First-principles data

With HISS+SOC, we obtain for Hg3NBr3 (Pm) a calculated smallest direct gap of 1.839 eV and a mh* (harmonic average over directions) of 0.844 mₑ.
Calculations on CdHgZn2S4 (Cm) (-1.5% uniaxial strain along [010]) with sX-LDA yield a calculated smallest direct gap of 1.677 eV.
With evGW0@r2SCAN, we obtain for In₄AlAs₄Sb (R3m, #160) (shear strain of +1.5% between the [1-100] and [11-20] directions) (remark: doubtful: the result may have an error that comes from the set-up or the analysis) a calculated smallest direct gap of 0.527 eV.
With LDA, we obtain for MgHgTe₂ (I-42d, #122) a calculated smallest direct gap of 0.573 eV.
With r2SCAN0, we obtain for LuBrI₂ (P2₁/m, #11) a calculated smallest direct gap of 4.494 eV.
With mBEEF, we obtain for yavapaiite-type SrGeP₂O₈ (C2/m, #12) (-0.5% [010] uniaxial strain) a calculated smallest direct gap of 5.409 eV.
Calculations on TlAsF6 (R-3) with GW (G0W0@PBEsol) yield a calculated smallest direct gap of 8.791 eV.
With r2SCAN+SOC, we obtain for Na₄Cu₂PSb (Amm2, #38) a calculated smallest direct gap of 0.922 eV.
Calculations on Zn₂BiSbO₆ (R-3, #148) with HSE yield a calculated smallest direct gap of 3.740 eV.
With HSE, we obtain for YLuO₃ (R32, #155) a calculated smallest direct gap of 6.037 eV.
With LC-ωPBE, we obtain for ScGaAl₂N₄ (Cm, #8) a calculated smallest direct gap of 9.927 eV.
Calculations on NaY₂AgSe₄ (P2/m, #10) (at 4 GPa) with DD-r2SCANH yield a calculated smallest direct gap of 3.071 eV.
Calculations on KInCl₃ (R3, #146) ((0001) biaxial strain, ε = -0.5%) with evGW0@r2SCAN yield a calculated smallest direct gap of 4.933 eV.
With r2SCANh, we obtain for Mg5Se4Te (R3m) a calculated smallest direct gap of 2.635 eV.
Calculations on KAuC₂ (P4₂/mmc, #131) ((001) biaxial strain, ε∥ = +2.4%, ε⊥ = 0) with GGA-PBEsol yield a calculated smallest direct gap of 2.074 eV.
With DD-r2SCANH, we obtain for YNbO₄ (P2/c, #13) a calculated smallest direct gap of 6.148 eV. Experiment gives YNbO4 (monoclinic fergusonite, C2/c) a band gap of 4.55 eV (powder, UV-vis diffuse reflectance).
With B1WC, we obtain for GeTiO₄ (P2/c, #13) (in the GeSiO₄ lattice) a calculated smallest direct gap of 4.562 eV.
Calculations on Zn₄SSe₃ (P3m1, #156) ((0001) biaxial strain, ε = -1%) with RS-DDH yield a calculated smallest direct gap of 2.660 eV.
Calculations on HgCd₂S₃ (I-4m2, #119) with revPBE0 yield a calculated smallest direct gap of 2.175 eV.
With HSE, we obtain for Ba₄SeTe₃ (Pmmm, #47) a calculated smallest direct gap of 2.372 eV.
With LDA, we obtain for SiO₂ (Cc, #9) a calculated smallest direct gap of 6.393 eV. Experiment gives SiO2 (P42/mnm) an optical gap of 8.75 eV (single crystal, 290 K, optical absorption threshold).
With evGW0@r2SCAN, we obtain for HfSnS₄ (P3m1, #156) ((0001) biaxial strain, ε = -0.75%) a calculated smallest direct gap of 2.906 eV.
With GGA-PBEsol, we obtain for Sr2Zn2O2SeTe (P3m1) a calculated smallest direct gap of 0.950 eV.
With HSE, we obtain for BeHgS2 (Pmc21) a calculated smallest direct gap of 2.118 eV.
With r2SCAN+rVV10, we obtain for hexagonal GeSb4Te7 (P-3m1) (+2.4% uniaxial strain along [1-100]) a calculated smallest direct gap of 0.193 eV.
With GLLB-SC, we obtain for wurtzite CdS (P6₃mc, #186) (at 3 GPa) a calculated smallest direct gap of 2.517 eV. As measured, CdS (P63mc) at ambient pressure has a band gap of 2.42 eV.
With SCAN, we obtain for RbAlPH (P63mc) (+3% biaxial strain in the (0001) plane, other dimensions held) a calculated smallest direct gap of 2.819 eV.
Calculations on BaSrSe₂O₆ (R-3, #148) (+1.5% [1-100] uniaxial strain) with r2SCANh yield a calculated smallest direct gap of 5.774 eV.
With GGA-PBEsol, we obtain for Sr₂OI₂ (Ibam, #72) ((100) biaxial strain, ε = -1%) a calculated smallest direct gap of 3.310 eV.
Calculations on H₂HgF₄ (C2/m, #12) (at 1.5 GPa) with r²SCAN yield a calculated smallest direct gap of 3.156 eV.
Calculations on rhombohedral Al₄C₃ with r2SCAN0 yield a calculated smallest direct gap of 3.890 eV.
With r2SCAN0, we obtain for SrMg₂N₂ (P-3m1, #164) ((0001) biaxial strain, ε∥ = +2%, ε⊥ = 0) a calculated smallest direct gap of 3.827 eV, an energy difference ΔE with respect to the unstrained lattice of 8.744 meV per atom and a ⟨σ∥⟩ (tension positive) of 4.922 GPa.